How well do first-principles methods describe CaCuP2O7 (P21/c)?

Volume
- calculated, r2SCAN+D4: 11.6 Å³/atom
- calculated, GGA-PBE: 12.32 Å³/atom
- calculated, r2SCANh: 11.72 Å³/atom
- calculated, HSEsol: 11.59 Å³/atom
- calculated, HSE06+D3: 11.51 Å³/atom
- calculated, LDA: 11.2 Å³/atom
- calculated, r2SCAN+D3: 11.57 Å³/atom
- calculated, HSE06: 11.99 Å³/atom
- calculated, B3LYP: 12.34 Å³/atom
- calculated, revPBE+D3: 11.8 Å³/atom
- calculated, GGA-PBEsol: 11.73 Å³/atom
- calculated, PBE0: 11.97 Å³/atom
- calculated, r2SCAN0: 11.66 Å³/atom
- calculated, r²SCAN: 11.77 Å³/atom
- experiment: 11.77 Å³/atom (diffraction)

Static dielectric constant
- calculated, BLYP: 9.31
- calculated, PBE0: 7.76
- calculated, LDA: 8.57
- calculated, GGA-PBEsol: 8.89
- calculated, GGA-PBE: 9.25
- calculated, r2SCAN, with HSE06's ε∞: 7.65
- calculated, HSEsol: 7.56
- calculated, r2SCAN+D4, with HSE06's ε∞: 7.55
- calculated, revPBE: 9.69
- calculated, HSE06: 7.8
- calculated, r2SCAN and HSE06: 7.65
- calculated, revPBE+D3: 8.86
- calculated, PBE+D3: 8.83
- calculated, HSE06+D3: 7.47
- experiment: 9.8 (monoclinic, ceramic, LCR meter)
- experiment: 7.33 (ceramic, microwave frequency)